As measured, SrO (Fm-3m) has a bulk modulus of 88 GPa (rocksalt, adiabatic). At the r2SCAN+D3 level, rock-salt SrO shows a compression modulus of 97 GPa.

Measurements on LiCl (Fm-3m) find a bulk modulus of 29.7 GPa (ultrasonic). According to revPBE, B1 LiCl has a compression modulus of 27 GPa.

At the r2SCAN+D4 level, trippkeite CuAs2O4 shows a compression modulus of 42 GPa.

Experimentally, MgCO3 (R-3c) has a bulk modulus of 117 GPa (magnesite, single crystal, high-pressure single-crystal XRD). At the PBE0, Reuss's bound, as under hydrostatic pressure level, magnesite (MgCO3) in R-3c shows a compression modulus of 109 GPa.